Simulation summary

Q: What does AM05 give for TaWRe₂P₄ (tantalum tungsten rhenium phosphide) in Amm2, orthorhombic?
A: The volume is 14.2 Å³ per atom.

Q: What does PBEsol give for CaPbHf2O6 in Amm2 (at 2.5 GPa)?
A: The volume is 13.1 Å³ per atom.

Task: estimate the LDA result for intermetallic Fe₂CoPd₃Ni₂ in Pmmm, orthorhombic (-1.5% biaxial strain in the (100) plane).
Answer: volume 11.8 Å³ per atom

Q: What does PET-MAD-S 1.6 (machine-learned potential) give for ordered PbTe₀.₇₅Se₀.₂₅ in Pm3̄m, cubic (-2% uniaxial strain along [110])?
A: The volume is 33.7 Å³ per atom.

Task: estimate the PBEsol result for Sr₂TiNbO₆ (strontium titanium niobium oxide) in I4/m, tetragonal (+3% biaxial strain in the (001) plane).
Answer: volume 12.9 Å³ per atom

Q: What does PBEsol give for intermetallic CaZrNi₂Pb in Cmmm, orthorhombic (at 2 GPa)?
A: The volume is 18.1 Å³ per atom.

Q: What does PBE give for PrFeB₄ (praseodymium iron boride) in Pbam, orthorhombic?
A: The volume is 10.4 Å³ per atom.

Task: estimate the PBE result for intermetallic LaCu₂ in P6/mmm, hexagonal.
Answer: volume 20.8 Å³ per atom
Experimentally, LaCu2 (P6/mmm) has a volume of 20.81 Å³/atom (diffraction).